crystal & space group & case & lab value & method & remark & result \\
\hline
Bi$_2$CaTl$_2$ & P6$_3$/mmc, no. 194 & - & - & PBEsol & - & bulk modulus 30 GPa \\
S$_2$Ta & - & 2D form, uniaxial strain ε$_{yy}$ = +2.4%, y in-plane and ⊥ shortest lattice vector & - & MACE-MPA-0 (machine-learned potential) & - & energy relative to the unstrained cell 4.498 meV/atom; uniaxial stress, positive in tension 1.886 N/m \\
C$_2$H$_6$N$_{10}$O$_2$ & P$\bar{1}$, no. 2 & under 4.5 GPa pressure & - & evGW0@r²SCAN & - & computed band gap 5.70 eV \\
Pb$_3$S$_4$Sn & Cmmm, no. 65 & keeping the Pb$_3$SnSe$_4$ lattice & - & MACE-MPA-0 (machine-learned potential) & - & bulk modulus 31 GPa \\
GaIn$_7$S$_3$Se$_5$ & P3m1, no. 156 & under 3 GPa pressure & - & HSE06+D3 & - & computed smallest direct gap 1.269 eV \\
Co$_2$Fe$_3$Pd$_2$ & Imm2, no. 44 & - & - & HSE06 & doubtful: it includes the strain energy of another functional's geometry & formation energy -0.20 eV/atom \\
O$_2$Sb$_2$Te & I4/mmm, no. 139 & - & - & SevenNet-0 (machine-learned potential) & - & volume 19.2 Å³/atom \\
FeNbO$_6$Sr$_2$ & I4/m, no. 87 & - & - & MACE-MPA-0 (machine-learned potential) & not the ground state; without LO-TO splitting & highest zone-center phonon frequency 745 cm-1 \\
Al$_4$Co$_3$Pt & P4/mmm, no. 123 & - & - & r2SCAN & - & density 8.276 g/cm³; mean distance to the nearest neighbour 2.479 Å; lattice constant a 2.801 Å; lattice constant c 12.27 Å; mean distance from the Pt site to its 8 nearest neighbours 2.681 Å \\
AsCsNa$_2$ & R3m, no. 160 & - & - & SevenNet-0 (machine-learned potential) & - & elastic constant C44 5.22 GPa; Poisson's ratio (Hill average) 0.234; longitudinal speed of sound in a polycrystal 2.791 km/s; transverse speed of sound in a polycrystal 1.643 km/s; elastic Debye temperature 161.1 K \\
C$_7$Si$_5$Ti$_2$ & R3m, no. 160 & -2.25% isotropic strain within the (0001) plane & - & LAK & - & computed smallest direct gap 1.415 eV \\
ScNi2TaO6 & R3 & - & - & MGGAC & - & net magnetic moment 0.00 μB/atom \\
C$_2$H$_4$N$_4$ & Cc, no. 9 & - & - & r²SCAN+D3(BJ) & - & formation energy -0.01 eV/atom \\
AgAuNa$_2$Se$_2$ & P$\bar{6}$m2, no. 187 & - & - & MS0 & - & density of states within about 0.2 eV of the Fermi level 0.037 states/eV per atom \\
trüstedtite (Ni$_3$Se$_4$) & - & +1% isotropic strain within the (001) plane & - & PET-OMat-S (machine-learned potential) & - & energy relative to the unstrained cell 1.208 meV/atom; mean in-plane stress, positive in tension 1.066 GPa \\
GeNi$_3$RuSi$_3$ & R3, no. 146 & - & - & LDA & - & computed band gap 0.00 eV \\
CuGa$_3$La & I4mm, no. 107 & uniaxial strain ε = +1% along [110] & - & MACE-MPA-0 (machine-learned potential) & - & energy relative to the unstrained cell 0.507 meV/atom; uniaxial stress, positive in tension 0.823 GPa \\
CdS$_7$SeZn$_7$ & P3m1, no. 156 & - & - & HSE06 & - & computed smallest direct gap 1.840 eV; median energy of the optical transitions 7.185 eV \\
Al$_4$CoCu$_3$Ta$_4$ & Amm2, no. 38 & - & - & MACE-MPA-0 (machine-learned potential) & - & shear modulus (Hill average) 89.65 GPa; Young's modulus (Hill average) 231.7 GPa; Poisson's ratio (Hill average) 0.292; longitudinal speed of sound in a polycrystal 5.424 km/s; transverse speed of sound in a polycrystal 2.938 km/s; elastic Debye temperature 401.1 K \\
HgN$_6$ & P2$_1$/c, no. 14 & - & - & r²SCAN+D3(BJ) & - & hole mass (harmonic mean over directions) 2.476 m_e \\
rock-salt GeSe & Fm$\bar{3}$m, no. 225 & - & GeSe (Pnma): formation enthalpy -0.26066 eV/atom (298.15 K) & r2SCAN & - & formation energy -0.14 eV/atom \\
S$_4$SnTe & P$\bar{1}$, no. 2 & - & - & PBE0 & - & computed band gap 1.80 eV \\
Co$_4$GaSc$_5$ & P4/mmm, no. 123 & - & - & PET-OMat-S (machine-learned potential) & - & formation energy -0.42 eV/atom \\
C$_2$NiPd$_5$ & C2, no. 5 & - & - & MACE-MPA-0 (machine-learned potential) & - & volume 13.0 Å³/atom \\
Sc2PSe & Pmmn & - & - & r2SCAN & - & density of states within about 0.2 eV of the Fermi level 0.331 states/eV per atom \\
BiLaRb$_2$S$_4$ & P2/m, no. 10 & - & - & MS2 & - & mean electron effective mass 0.43 m_e \\
Ba$_2$BiNbO$_6$ & I4/m, no. 87 & - & Ba2BiNbO6 (double perovskite, R-3): band gap 2.8 eV (film, 300 K, UV-vis-NIR absorption) & HSE06 & - & computed band gap 3.32 eV \\
ZrAgGa & P-62m & - & - & PBEsol & - & formation energy -0.28 eV/atom \\
Au$_2$Cd$_2$La & I4/mmm, no. 139 & keeping the LaAu$_2$Zn$_2$ lattice & - & PBEsol & - & density of states within about 0.2 eV of the Fermi level 0.528 states/eV per atom \\
C$_4$F$_6$ & R$\bar{3}$m, no. 166 & +3% isotropic strain within the (0001) plane & - & HSE06+D3 & - & computed band gap 7.75 eV \\
AgHf$_4$In$_3$ & I4/mmm, no. 139 & +3% isotropic strain within the (100) plane & - & PBEsol & - & volume 20.7 Å³/atom \\
Ag$_8$In$_3$Sn & R3m, no. 160 & keeping the Cu$_8$In$_3$Sn lattice & - & HSE06 & - & density of states within about 0.4 eV of the Fermi level 0.183 states/eV per atom \\